Measurements on C24H16F4I2N2 (P-1) find a volume of 11.66 Å³/atom (173 K, diffraction). When C24H16F4I2N2 (P-1) is calculated with r2SCAN+rVV10, the average volume per atom is 11 Å³/atom.
We ran r2SCAN+U on Ba2Cr2Ti4O13 (C2/m) and found that its average volume per atom is 13 Å³/atom.
We ran r2SCAN+rVV10 on SrSn2GeBr8 (P2/m) and found that its average volume per atom is 34 Å³/atom.
We ran r2SCAN+rVV10 on K4S4Si (P42/nmc) and found that its average volume per atom is 28 Å³/atom.
When Ga3GePt2Sc2 (Cm) is calculated with r²SCAN, the average volume per atom is 17 Å³/atom.
We ran r²SCAN on SnF3 (C2/c) and found that its average volume per atom is 16 Å³/atom.
Experiment gives ThO2 (Fm-3m) a volume of 14.57 Å³/atom (diffraction). We ran r²SCAN on ThO2 (Pnma) and found that its average volume per atom is 14 Å³/atom.
When Au2Ca3Zn9 (Immm) is calculated with r²SCAN, the average volume per atom is 18 Å³/atom.
When MnGa2Se4 (I-4) is measured, the volume is 24.76 Å³/atom (diffraction). When manganese gallium selenide (MnGa2Se4) (P-42m) is calculated with r2SCAN+rVV10, the average volume per atom is 25 Å³/atom.
We ran r2SCAN+rVV10 on Ce2Te7Th2 (Cm) and found that its average volume per atom is 33 Å³/atom.
We ran r2SCAN+U on U2CmO6 (Cc) and found that its average volume per atom is 14 Å³/atom.
When CoNi2Se6 (C2/m) is calculated with r2SCAN+rVV10, the average volume per atom is 19 Å³/atom.
We ran r²SCAN on IrTi2Zn (Cmcm) and found that its average volume per atom is 15 Å³/atom.
When CuF6PbPd (C2) is calculated with r2SCAN+U, the average volume per atom is 16 Å³/atom.
We ran r2SCAN+rVV10 on NaPa2S6Tl3 (C2/m) and found that its average volume per atom is 26 Å³/atom.
When CaMgP2Pd5 (P4/mmm) is calculated with r²SCAN, the average volume per atom is 16 Å³/atom.
We ran r²SCAN on FeIr (R-3m) and found that its average volume per atom is 13 Å³/atom.
We ran r²SCAN on AlCu2Zn (Pmm2) and found that its average volume per atom is 13 Å³/atom.
When CaS4Y3 (I4/mmm) is calculated with r²SCAN, the average volume per atom is 21 Å³/atom.
We ran r²SCAN on La2NiSn (Pnma) and found that its average volume per atom is 28 Å³/atom.
When Al2La3Si4 (C2/m) is calculated with r²SCAN, the average volume per atom is 23 Å³/atom.
We ran r²SCAN on Nd3O6Sc (R-3) and found that its average volume per atom is 16 Å³/atom.
We ran r²SCAN on Ag2GaSc (P63/mmc) and found that its average volume per atom is 19 Å³/atom.
When CrFeLaP2 (I-4m2) is calculated with r²SCAN, the average volume per atom is 17 Å³/atom.